| compound | space group | method | atomic volume [Å3/atom] | experiment |
|---|---|---|---|---|
| monoclinic bismuth tetroxide | C2/c | HSE06 | 15 | volume = 13.98 Å³/atom (diffraction) |